DFT results

Formula & Symmetry & Case & Method & Volume [Å³ per atom] & experiment \\
\hline
tetragonal YTiGe & P4/nmm, #129 & - & r2SCAN meta-GGA & 21.1 & volume = 20.85 Å³/atom (diffraction) \\
Ti5WO13 & P2/m & - & r2SCAN meta-GGA & 12.3 & - \\
Mg2V2O7 & C2/c & - & r2SCAN meta-GGA & 13.3 & Mg2V2O7 (P-1): volume = 12.13 Å³/atom (diffraction) \\
AgAu2TaTe4 & Pma2 & - & r²SCAN+rVV10 & 30.7 & - \\
Zn2TiON2 & Cmc21 & - & HSE06 hybrid DFT & 12.2 & - \\
tetragonal quicksilver (Hg) & P4/mmm, #123 & - & r2SCAN meta-GGA & 26.9 & Hg (P21/c): volume = 45.13 Å³/atom (diffraction) \\
tetragonal BaSc$_{2}$IrGe & P4/nmm, #129 & - & r2SCAN meta-GGA & 27.4 & - \\
BiInTeO6 & P312 & - & r2SCAN meta-GGA & 13.8 & - \\
thallium thorium bromide (Tl₂ThBr₆) & C2/c & - & r²SCAN+rVV10 & 31.8 & - \\
orthorhombic ZnAlAsS & Pmn2$_{1}$, #31 & - & r2SCAN meta-GGA & 21.2 & - \\
triclinic V$_{4}$CoNi$_{3}$Cu$_{4}$ & P$\bar{1}$, #2 & - & r2SCAN meta-GGA & 11.7 & - \\
Sc3GaAs4 & P-43m & - & r2SCAN meta-GGA & 27.1 & - \\
monoclinic Tl$_{2}$CuVSe$_{4}$ & C2, #5 & - & r²SCAN+rVV10 & 25.8 & - \\
triclinic Na$_{2}$Si$_{25}$C$_{24}$H$_{15}$I & P1, #1 & - & r2SCAN meta-GGA & 12.4 & - \\
manganese(II) metasilicate clinopyroxene & - & - & r²SCAN+U & 11.5 & volume = 11.39 Å³/atom (diffraction) \\
Sr3Ga3Ge2TaO14 & P321 & - & r2SCAN meta-GGA & 13.6 & - \\
orthorhombic BaCaHfO$_{4}$ & Cmcm, #63 & - & HSE06 hybrid DFT & 15.0 & - \\
ferrotapiolite (ferrous tantalate) & - & - & r²SCAN+rVV10 & 11.4 & volume = 11.52 Å³/atom (diffraction) \\
orthorhombic K$_{6}$Li$_{3}$Al$_{3}$Sb$_{2}$As$_{4}$ & C222, #21 & - & r²SCAN+rVV10 & 25.5 & - \\
rhombohedral CuAu$_{4}$ & R$\bar{3}$m, #166 & - & r2SCAN meta-GGA & 16.5 & - \\
Ti7Tl2Ga2B8 & Pm & no spin & r2SCAN meta-GGA & 12.4 & - \\
Gd2MgZrO6 & Ibca & - & HSE06 hybrid DFT & 13.8 & - \\
cubic LaPb$_{7}$ & Fm$\bar{3}$m, #225 & - & r2SCAN meta-GGA & 30.8 & - \\
MgSn4Se5 & C2/m & - & r²SCAN+rVV10 & 25.9 & - \\
TiNi2Hg & Pmma & - & r2SCAN meta-GGA & 14.1 & - \\
tetragonal Ag$_{2}$MgSnS$_{4}$ & I$\bar{4}$, #82 & - & r²SCAN+rVV10 & 23.6 & - \\
triclinic ordered Tl$_{4}$Al$_{2}$SiTe$_{1.5}$Se$_{5.5}$ & P1, #1 & - & r²SCAN+rVV10 & 30.1 & - \\
LaYSiO₄Te & Pbcm & - & r2SCAN meta-GGA & 15.7 & - \\
BaLa7As6SeS & Pmmm & - & r²SCAN+rVV10 & 29.6 & - \\
rhombohedral Ca$_{4}$Zr$_{4}$N$_{7}$ & R3m, #160 & - & r2SCAN meta-GGA & 14.2 & - \\
Sc3ZrN3 & I-43m & - & r2SCAN meta-GGA & 13.3 & - \\
CsSbTe2 & R3m & - & r²SCAN+rVV10 & 38.9 & - \\